Computed values

Calculations on Y2Mo4O15 (P21/c) with r2SCAN0 yield a computed energy gap of 6.0 eV. In the lab, it shows an optical gap of 3.5 eV (roughly, from a Tauc plot for an indirect gap, at an unstated temperature, by diffuse reflectance, on a powder).
Calculations on dolomite (CaMg(CO3)2) with RPBE yield a high-frequency relative permittivity of 2.69.
Calculations on rock salt HfN with LDA yield a formation energy per atom of -2.1 eV/atom. In the lab, it shows a formation enthalpy of -1.914 eV/atom (298 K).
Calculations on pyrochlore Sn2Ta2O7 with r2SCANh yield a formation energy per atom of -2.3 eV/atom.
Calculations on lawrencite (FeCl2) with BLYP (remark: it relaxed far from the starting structure) yield a Fe spin moment of 3.50 μB. As measured, it has an ordered moment of 4.4 μB (hexagonal, for Fe, neutron diffraction).
With PBE+D3, we obtain for cubic CeO2 a formation energy per atom of -3.5 eV/atom. In experiments on it, the formation enthalpy is -1088.7 kJ/mol, or -3.7612 eV/atom (cerianite, 298.15 K).
With r2SCAN0, we obtain for cubic Laves phase ZrMo2 a V/N of 18 Å³ per atom. In the lab, it shows a volume of 18.36 Å³/atom (diffraction).
With LAK, we obtain for tetragonal Pb3O4 a computed energy gap of 1.5 eV. In the lab, Pb3O4 (P42/mbc) shows a band gap of 2.14 eV (red lead).
Calculations on filled skutterudite LaFe4Sb12 with HSE06 yield a formation energy per atom of -0.1 eV/atom.
With MACE-MPA-0 (a learned potential that was trained on PBE), at its own relaxed structure and not DFT's, we obtain for Na2SiO3 (Cmc2_1, no. 36) a V/N of 13 Å³ per atom. In experiments on it, the volume is 12.58 Å³/atom (diffraction).
Calculations on the niobium iodide NbI5 (P-1, no. 2) with rev-vdW-DF2 yield a computed lowest direct bandgap of 0.74 eV.
With r2SCAN, we obtain for the barium nickel tungsten oxide Ba2NiWO6 (Fm-3m, no. 225) a computed lowest direct bandgap of 3.06 eV. When it is measured, the band gap is 3.2 eV (powder, UV-visible diffuse reflectance).
Calculations on ZnB12O14(OH)10 (P2_1/c, no. 14) with vdW-DF3-opt2 yield an a-axis length of 11.473 Å, a unit-cell parameter b of 8.562 Å, a lattice constant c of 8.668 Å and a lattice parameter β of 102.54 °.
With PBE+D3, we obtain for rock salt TbN a G (polycrystalline average) of 127 GPa, an isotropic modulus of elasticity E of 304 GPa, an isotropic transverse contraction ratio of 0.197, an elastic modulus C11 of 354 GPa, an elastic modulus C12 of 73.9 GPa and an elastic modulus C13 of 73.9 GPa.
Calculations on alpha-PbAlO(BO3) with optB86b-vdW yield a formation energy per atom of -2.5 eV/atom.
With optB88-vdW, we obtain for CaBi2 intermetallic (Cmcm, no. 63) a formation energy per atom of -0.6 eV/atom.